Task: estimate the r2SCAN+rVV10 result for Nd₂(C₂O₄)₃·6H₂O (#2).
Answer: stiffness coefficient c44 28.8 GPa, stiffness coefficient c55 18.3 GPa, stiffness coefficient c66 9.3 GPa, stiffness coefficient c14 9.7 GPa, stiffness coefficient c15 -10.9 GPa and stiffness coefficient c16 10.4 GPa

Q: What does r²SCAN give for the barium germanide BaGe₂ (#164)?
A: The cell volume per atom is 27.9 Å3/atom.
In the lab, BaGe2 (I41/amd) shows a volume of 27.93 Å³/atom (diffraction).

Task: estimate the r2SCAN+rVV10 result for C14H20N2O2 (P21/c).
Answer: occupation n_2p per C atom 2.7, normalized first moment of the occupied C 2p projected density of states about the VBM -5.90 eV, occupation n_1s per H atom 0.7, normalized first moment of the occupied H 1s projected density of states about the VBM -6.06 eV, occupation n_2p per O atom 4.2 and normalized first moment of the occupied O 2p projected density of states about the VBM -4.55 eV

Q: What does r²SCAN give for MgHf₃Co₄ intermetallic (#166)?
A: The magnetization M is 0.27 μ_B/atom.

Q: What does r²SCAN give for LaGa (P212121)?
A: The ⟨q_Bader⟩(La) is 1.15 e and the ⟨q_Bader⟩(Ga) is -1.15 e.

Task: estimate the HSE06 result for Na2LiAs (P63/mmc).
Answer: theoretical band gap 1.14 eV

Q: What does r2SCAN+rVV10 give for Fe(SCN)₂ (#12)?
A: The distance between the nearest carbon and nitrogen atoms is 1.17 Å, the distance between the nearest carbon and sulfur atoms is 1.64 Å and the distance between the nearest iron and nitrogen atoms is 1.99 Å.

Task: estimate the HSE06 result for AuSe₂Br₆ (#2).
Answer: theoretical band gap 0.83 eV

Task: estimate the r²SCAN result for ScMoO4Cl (C2/m).
Answer: effective mass of holes in the b direction 3.6 m_0, hole eff. mass (20° from bc-plane normal) 25 m_0 and effective mass of holes at 20° to the c-axis 30 m_0

Q: What does r²SCAN give for Ba3Ge2Si2 (C2/m)?
A: The distance between the nearest germanium and silicon atoms is 2.36 Å, the distance between the nearest barium and silicon atoms is 3.39 Å and the distance between the nearest barium and germanium atoms is 3.46 Å.

Q: What does r²SCAN give for Pd₂PtZn intermetallic (#123)?
A: The occupation n_4d per Pd atom is 9.5, the normalized first moment of the occupied Pd 4d projected density of states about EF is -2.74 eV, the occupation n_5d per Pt atom is 9.0, the normalized first moment of the occupied Pt 5d projected density of states about EF is -2.67 eV, the occupation n_3d per Zn atom is 10 and the normalized first moment of the occupied Zn 3d projected density of states about EF is -7.18 eV.

Task: estimate the r2SCAN+rVV10 result for the rubidium lutetium chloride Rb₃LuCl₆ (#148).
Answer: electron DOS effective mass 0.49 m_0, effective conduction band density of states (300 K) 8.5e+18 cm⁻³, energy difference between the first and second conduction bands 0.58 eV, effective mass of holes 10 m_0, density of states effective mass of holes 11 m_0 and Nv at 300 K 8.5e+20 cm⁻³

Task: estimate the r²SCAN result for the sodium manganese sulfide Na₆MnS₄ (#186).
Answer: mean Bader basin volume V_Bader of Na 10.1 Å3, mean Bader basin volume V_Bader of Mn 13.4 Å3 and mean Bader basin volume V_Bader of S 41.0 Å3

Q: What does r²SCAN give for the barium zinc oxide Ba₄ZnO (#63)?
A: The occupation n_5p per Ba atom is 5.9, the normalized first moment of the occupied Ba 5p projected density of states about EF is -14.44 eV, the occupation n_3d per Zn atom is 10, the normalized first moment of the occupied Zn 3d projected density of states about EF is -7.17 eV, the occupation n_2p per O atom is 5.3 and the normalized first moment of the occupied O 2p projected density of states about EF is -4.05 eV.

Q: What does r²SCAN give for ScMgPdGa (F-43m)?
A: The L* (CIELAB colour) is 71, the CIE 1976 a* coordinate is 9, the b* is 17 and the colour coordinate C* (CIELAB) is 19.

Task: estimate the HSE06 result for the lithium gallium vanadium oxide Li₂GaVO₄ (#2).
Answer: largest absolute integrated magnetization in any V atomic sphere 1.54 μB

Task: estimate the r²SCAN result for KCO₂N₅ (#14).
Answer: occupation n_2p per N atom 3.0 and normalized first moment of the occupied N 2p projected density of states about the VBM -3.41 eV

Q: What does r2SCAN+rVV10 give for InBi intermetallic (#176)?
A: The Im ε_inter at ħω = 3 eV is 10 and the Im ε_inter at ħω = 5 eV is 3.4.

Task: estimate the r2SCAN+rVV10 result for Na₃BiO(OH)₄·2H₂O (#2).
Answer: stiffness coefficient c45 4.1 GPa, stiffness coefficient c46 0.4 GPa and stiffness coefficient c56 -0.9 GPa

Q: What does r2SCAN+rVV10 give for SbSeI (#11)?
A: The density of states effective mass of holes is 2.1 m_0, the Nv at 300 K is 7.4e+19 cm⁻³ and the splitting of the top two valence bands is 0.32 eV.

Task: estimate the r²SCAN result for Sc₄Co₃Pt intermetallic (#47).
Answer: magnetization M 0.14 μ_B/atom

Task: estimate the r²SCAN result for RhGa₂Al₆ intermetallic (#189).
Answer: Rh 4d projected DOS at the Fermi level (states/eV per Rh atom) 0.16, Ga 4s projected DOS at the Fermi level (states/eV per Ga atom) 0.020, Ga 4p projected DOS at the Fermi level (states/eV per Ga atom) 0.21 and Al 3p projected DOS at the Fermi level (states/eV per Al atom) 0.16

Q: What does r²SCAN give for the scandium zirconium iron telluride Sc₃Zr₃FeTe₂ (#189)?
A: The density of states at the Fermi level with spin-orbit coupling is 1.03 per eV per atom.

Task: estimate the r²SCAN result for the iridium platinum antimonide IrPtSb₄ (#14).
Answer: density of states at the Fermi level with spin-orbit coupling 0.57 per eV per atom